Simulation summary

## Sr3Cu2Mg2P4 (P-3m1, #164)
PET-OMAD-S (machine-learned potential) results
volume: 21.2 Å³ per atom

## MgAgP (P4/nmm, #129)
r2SCAN+rVV10 results
volume: 17.5 Å³ per atom

## AlSiAs (Cm, #8)
AM05 results
volume: 22.1 Å³ per atom

## tetragonal LaC2 (I4/mmm, #139)
r²SCAN results
volume: 17.1 Å³ per atom
experiment: volume = 16.95 Å³/atom (diffraction)

## In2Se2BrI (Cm, #8)
DFT-LDA results
remark: doubtful: it relaxed to a cell whose proportions differ from the given one's by over 8%
volume: 30.9 Å³ per atom

## WSeTe (C2/m, #12), -2% equibiaxial strain in (100)
rVV10 results
volume: 24.1 Å³ per atom

## Y4Sc2WO12 (P1, #1)
r2SCAN+rVV10 results
volume: 12.7 Å³ per atom

## Pd2Tl3 (P-3m1, #164), -1.6% equibiaxial strain in (10-10)
GGA-PBEsol results
volume: 21.3 Å³ per atom